First-principles data

crystal	space group	system	theory	remark	result	experimental value
K2PtCl6-type Cl6Rb2W	-	W_i⁰ center, 36-atom supercell	r2SCAN	-	largest shift of a host atom 1.077 Å	-
CrTiN2	P4/mmm	(110) surface, 8.3 Å film	PBEsol	-	surface energy 1.40 J/m²	-
MgMnO2	C2/m	Cr substituting for Mn, 1 in 8	r2SCAN	doubtful: the run may have ended in a false, metastable or unconverged electronic or spin state	lattice constant a 5.212 Å; lattice constant b 3.027 Å; lattice constant c 5.304 Å; mean distance from the doped site to its 6 nearest neighbours 2.138 Å; change in volume per atom -1.195 %	-
cubic strontium disilicide	-	(001) slab, 9.7 Å thick	HSE06	-	work function 3.80 eV	-
MoN (molybdenum mononitride)	P63/mmc	(11-20) slab, 5.7 Å thick	PBE	-	surface energy 2.20 J/m²	-
tetragonal lead titanate	-	H_i⁰ center, 30-atom supercell	optB86b-vdW	doubtful	net spin moment of the cell 0.332 μB; largest spin moment on one atom 0.079 μB	-
PbF4 (lead tetrafluoride)	I4/mmm	-	PET-OMAD-S+D3(BJ) (machine-learned potential)	-	volume 14.7 Å³ per atom	volume = 14.48 Å³/atom (diffraction)
YF3	Pm-3m	-	PBE	-	calculated widest gap near the Fermi level 7.281 eV; calculated gap between filled and empty levels 7.281 eV	-
Ge3N8Si2Sn	R3m	Al_Si center (6-fold site), 1 out of 4	PBE	doubtful: it includes the strain energy of another functional's geometry	substitution energy 0.82 eV	-
wurtzite MgSe	P63mc	(11-20) surface, 10.6 Å film	HSE06@PBE	-	calculated band gap 3.73 eV	bulk MgSe (zinc blende, F-43m): band gap = 4.05 eV (300 K)
C3HfNbTa	Imm2	V_Hf⁰ center, relative to the pure elements, supercell of 30 atoms	PET-OMat-S (machine-learned potential)	-	formation energy 5.52 eV	-
AlB2-type TiB2	P6/mmm	neutral N interstitial, 24-atom cell	r2SCAN	-	largest shift of a host atom 0.139 Å	-